Simulation summary

vdW-DF3-opt2 run on cubic SrF₂ (Fm3̄m) (remark: without LO-TO splitting) finished: maximum zone-center phonon frequency (no LO-TO splitting) = 288 cm-1; vs observed: highest zone-centre phonon 383 cm⁻¹ (fluorite, 300 K)
BEEF-vdW run on 2H-WSe₂ (remark: without LO-TO splitting) finished: maximum zone-center phonon frequency (no LO-TO splitting) = 296 cm-1; vs observed: highest zone-centre phonon 310 cm⁻¹ (resonant Raman scattering)
PBE+D3 run on rock-salt LiCl (Fm-3m) (remark: without LO-TO splitting) finished: maximum zone-center phonon frequency (no LO-TO splitting) = 213 cm-1; vs observed: LiCl (Fm-3m): highest zone-centre phonon 201 cm⁻¹ (film, far-infrared transmission)
r2SCAN, harmonic run on cubic BAs (F4̄3m) (remark: without LO-TO splitting) finished: maximum zone-center phonon frequency (no LO-TO splitting) = 697 cm-1; vs observed: highest zone-centre phonon 698 cm⁻¹ (zinc blende, single crystal, 294 K, Raman spectroscopy)
PET-OMAD, harmonic, on a structure that the potential relaxed and DFT didn't run on BiTeI (P3m1) (remark: without LO-TO splitting) finished: maximum zone-center phonon frequency (no LO-TO splitting) = 147 cm-1; vs observed: highest zone-centre phonon 150 cm⁻¹ (trigonal layered ambient-pressure phase, single crystal, polarised Raman spectroscopy)
PBEsol run on tetragonal SrWO₄ (remark: without LO-TO splitting) finished: maximum zone-center phonon frequency (no LO-TO splitting) = 915 cm-1; vs observed: highest zone-centre phonon 921 cm⁻¹ (room-temperature Raman scattering)
vdW-DF3-opt2 run on Bi₂MnTe₄ (R3̄m) (remark: without LO-TO splitting) finished: maximum zone-center phonon frequency (no LO-TO splitting) = 146 cm-1
LDA run on KTaO3 (Pm-3m) (remark: without LO-TO splitting) finished: maximum zone-center phonon frequency (no LO-TO splitting) = 553 cm-1; vs observed: highest zone-centre phonon 838 cm⁻¹ (cubic perovskite, 232 K, infrared reflectance)
PET-OMat, harmonic, on a structure that the potential relaxed and DFT didn't run on skutterudite CoAs3 (Im-3) (remark: without LO-TO splitting) finished: maximum zone-center phonon frequency (no LO-TO splitting) = 296 cm-1
vdW-DF3-opt2 run on AgGaTe₂ (I4̄2d) (remark: without LO-TO splitting) finished: maximum zone-center phonon frequency (no LO-TO splitting) = 195 cm-1
PBEsol, harmonic, on the crystal relaxed again in that run on pyrochlore Nd₂Zr₂O₇ (remark: without LO-TO splitting) finished: maximum zone-center phonon frequency (no LO-TO splitting) = 742 cm-1
HSE06+D3 run on ZnGa₂O₄ spinel (remark: without LO-TO splitting) finished: maximum zone-center phonon frequency (no LO-TO splitting) = 735 cm-1; vs observed: highest zone-centre phonon 706 cm⁻¹ (powder, Raman)
BLYP run on chalcopyrite ZnGeP2 (I-42d) (remark: without LO-TO splitting) finished: maximum zone-center phonon frequency (no LO-TO splitting) = 347 cm-1; vs observed: highest zone-centre phonon 399 cm⁻¹ (optical phonon spectroscopy)
r2SCAN-L run on rock-salt SrS (remark: without LO-TO splitting) finished: maximum zone-center phonon frequency (no LO-TO splitting) = 188 cm-1; vs observed: zone-centre TO phonon 194 cm⁻¹ (NaCl type)
PET-OMAD, harmonic, on a structure that the potential relaxed and DFT didn't run on bromargyrite (AgBr) (remark: without LO-TO splitting) finished: maximum zone-center phonon frequency (no LO-TO splitting) = 90 cm-1; vs observed: highest zone-centre phonon 85 cm⁻¹ (25 K, far-infrared reflection)
HSEsol run on orthorhombic Sb₂Se₃ (remark: without LO-TO splitting) finished: maximum zone-center phonon frequency (no LO-TO splitting) = 239 cm-1; vs observed: highest zone-centre phonon 213.3 cm⁻¹ (orthorhombic Pbnm, single crystal, Raman spectroscopy)
rev-vdW-DF2 run on Ta₄AlC₃ (P6₃/mmc) (remark: without LO-TO splitting) finished: maximum zone-center phonon frequency (no LO-TO splitting) = 679 cm-1; vs observed: highest zone-centre phonon 685 cm⁻¹ (α, highest Raman-active mode, E1g, Raman spectroscopy)
HSE06+D3 run on ZrSnS₃ (Pnma) (remark: without LO-TO splitting) finished: maximum zone-center phonon frequency (no LO-TO splitting) = 356 cm-1; vs observed: highest zone-centre phonon 331.5 cm⁻¹ (single crystal, 5 K, Raman)
vdW-DF-cx run on rock-salt KBr (Fm-3m) (remark: without LO-TO splitting) finished: maximum zone-center phonon frequency (no LO-TO splitting) = 113 cm-1; vs observed: KBr (Fm-3m): highest zone-centre phonon 115 cm⁻¹ (film, far-infrared transmission)
r2SCAN+D3 run on beta-Mg₂Si (remark: without LO-TO splitting) finished: maximum zone-center phonon frequency (no LO-TO splitting) = 294 cm-1; vs observed: highest zone-centre phonon 266.9 cm⁻¹ (300 K, infrared-active TO mode)
vdW-DF-cx run on cassiterite (SnO₂) (remark: without LO-TO splitting) finished: maximum zone-center phonon frequency (no LO-TO splitting) = 734 cm-1; vs observed: highest zone-centre phonon 781 cm⁻¹ (Raman)
LDA run on KNb₃O₈ (Cmcm) (remark: without LO-TO splitting) finished: maximum zone-center phonon frequency (no LO-TO splitting) = 991 cm-1
BEEF-vdW run on kyawthuite (BiSbO₄) (remark: without LO-TO splitting) finished: maximum zone-center phonon frequency (no LO-TO splitting) = 700 cm-1; vs observed: highest zone-centre phonon 783 cm⁻¹ (powder, Raman)
r2SCAN-L run on 3C-SiC (F-43m) (remark: without LO-TO splitting) finished: maximum zone-center phonon frequency (no LO-TO splitting) = 787 cm-1; vs observed: highest zone-centre phonon 797.5 cm⁻¹ (3C (zinc blende), 292 K, FTIR reflectance)
HSE06+D3 run on scheelite-type BaWO₄ (I4₁/a) (remark: without LO-TO splitting) finished: maximum zone-center phonon frequency (no LO-TO splitting) = 967 cm-1; vs observed: highest zone-centre phonon 925 cm⁻¹ (spontaneous Raman)
r2SCAN run on SrBi2Nb2O9 (Cmc21) (remark: without LO-TO splitting) finished: maximum zone-center phonon frequency (no LO-TO splitting) = 885 cm-1
PBE+D3 run on Co3O4 (Fd-3m) (remark: D3 may have made this false; without LO-TO splitting) finished: maximum zone-center phonon frequency (no LO-TO splitting) = 633 cm-1; vs observed: highest zone-centre phonon 691 cm⁻¹ (normal cubic spinel, Raman)
r2SCAN+rVV10, harmonic run on zero-dimensional perovskite Cs₄PbBr₆ (remark: without LO-TO splitting) finished: maximum zone-center phonon frequency (no LO-TO splitting) = 126 cm-1; vs observed: Cs4PbBr6 (R-3c): highest zone-centre phonon 126 cm⁻¹ (film, Raman spectroscopy)
PBEsol, harmonic, on the crystal relaxed again in that run on rhombohedral Sb2Te3 (R-3m) (remark: without LO-TO splitting) finished: maximum zone-center phonon frequency (no LO-TO splitting) = 166 cm-1; vs observed: highest zone-centre phonon 165.3 cm⁻¹ (rhombohedral layered tetradymite type, single crystal, 300 K, Raman spectroscopy)
vdW-DF2 run on rock-salt YbS (remark: without LO-TO splitting) finished: maximum zone-center phonon frequency (no LO-TO splitting) = 185 cm-1; vs observed: zone-centre TO phonon 199 cm⁻¹ (IR)
HSEsol run on KF (Fm-3m) (remark: without LO-TO splitting) finished: maximum zone-center phonon frequency (no LO-TO splitting) = 187 cm-1; vs observed: highest zone-centre phonon 185.8 cm⁻¹
MS2 run on cubic AlSb (remark: without LO-TO splitting) finished: maximum zone-center phonon frequency (no LO-TO splitting) = 323 cm-1; vs observed: highest zone-centre phonon 319 cm⁻¹ (infrared reststrahlen reflectivity)